DFT results

A neutral Mg vacancy (VMg) (site 2 of 2) in CdMg2O4Zn (No. 123) (32-atom cell, from the pure elements) was studied in DFT-HSE06 (remark: doubtful: it includes the strain energy of another functional's geometry), where its formation enthalpy equals 8.48 eV.

A (110) film of AuBa2P (about 8 Å thick (on the ordered crystal's own axes)) was studied in PBEsol+D3, where its E_vac − E_VBM equals 2.95 eV.

Within DFT-r2SCAN, the (110) surface of β-PtO2 (Pnnm) (6.4 Å film) is found to have a surface energy of 1.44 J/m^2.

Ge3Sn (No. 63) was studied in optB88-vdW, where its D(E) averaged from about 0.2 eV below to about 0.2 eV above EF equals 0.056 states/eV per atom.

Within PBEsol+D3, CsCd2BO3Cl2 (R32) is found to have a C33 of 17.12 GPa, a C44 of 3.13 GPa, a max. Γ phonon freq. (computed cell) of 1242 1/cm, a Poisson's ratio from the Hill-averaged bulk and shear moduli of 0.368, a vL (polycrystal) of 3.109 km/s and a transverse wave speed cT in a polycrystalline solid of 1.419 km/s.

Within HISS, a sheet of MnNi2S6 (No. 12) (1 layer) is found to have a conduction band minimum below the vacuum level of 5.42 eV.

TbTiSi (P4/nmm) was studied in DFT-PBEsol, where its D(E) averaged from about 0.4 eV below to about 0.4 eV above EF equals 2.917 states/eV per atom, its spin polarization around the Fermi energy equals -63.52 % and its maximum site-projected spin moment equals 6.072 μB. In the lab, TbTiSi (P4/nmm) shows an ordered moment of 8.5 μB (for Tb, give or take 0.3, at 2 K, by neutron diffraction, on a powder).

The (0 1 0) face of Cd3Te4Zn (No. 26) (15.6 Å film) was studied in SOGGA (remark: doubtful: it includes the strain energy of another functional's geometry), where its surface energy equals 0.26 J/m^2.

Within SevenNet-0 (machine-learned potential), BaMgZn2Ga2 (P-3m1) is found to have a G_VRH of 12.21 GPa, an aggregate Young's modulus Y (VRH) of 33.24 GPa, a C11 of 65.26 GPa, a C12 of 37.16 GPa, a C13 of 27.65 GPa and a C33 of 50.71 GPa.

Se substituting for S (site 2 of 2) in Rb2Ag2GeS4 (C2/c) (1 in 16) was studied in DFT-r2SCAN, where its theoretical max. energy gap near EF equals 2.337 eV and its theoretical gap between the highest occupied and lowest unoccupied levels equals 2.337 eV.

Within DFT (LDA), the (0 0 1) face of CrB-type GeSr (6.2 Å film) is found to have a workfunction of 3.17 eV.

A neutral K vacancy (VK) (site 2 of 2) in Cl6K2SbTl (No. 146) (30-atom cell) was studied in r2SCAN+D3(BJ)-ATM (remark: doubtful: the moment doesn't fit the electron count, so bands are partly filled on this k-mesh), where its M_tot per cell equals 0.778 μB and its maximum site-projected spin moment equals 0.153 μB.

Within DFT-PBEsol, Al3LaSc2 (No. 123) is found to have a bulk elastic modulus of 70 GPa.

Within r2SCAN+rVV10, Mg substituting for Y (MgY) in B6Y (No. 221) (1 in 8) is found to have a ΔE_sub of 3.05 eV.

Within TM, the (1 0 0) face of Br3Rb2Tl (No. 71) (9.5 Å film) is found to have an E_vac − E_VBM of 5.16 eV.

Within DFT-HSE06, trigonal GeSb4Te7 is found to have a theoretical max. energy gap near EF of 0.540 eV and a theoretical gap between the highest occupied and lowest unoccupied levels of 0.540 eV. In experiments on GeSb4Te7 (amorphous), the optical gap is 0.5 eV (film, optical transmission).